Computed values

[PET-OMat-S+D3(BJ) (machine-learned potential)] 1T-HfSe2 (P-3m1), at 3 GPa (remark: without LO-TO splitting): highest-frequency Γ mode without LO–TO splitting = 229 cm^-1
[MACE-MPA-0 (machine-learned potential)] MgRh3B (Pm-3m) (remark: without LO-TO splitting): highest-frequency Γ mode without LO–TO splitting = 526 cm^-1
[rVV10] BSeCl (Amm2) (remark: without LO-TO splitting): highest-frequency Γ mode without LO–TO splitting = 944 cm^-1
[PBEsol+U] BaSi2 (P6/mmm) (remark: without LO-TO splitting): highest-frequency Γ mode without LO–TO splitting = 439 cm^-1; vs experiment: BaSi2 (orthorhombic, Pnma): highest zone-centre phonon 486 cm⁻¹ (film, Raman microscopy)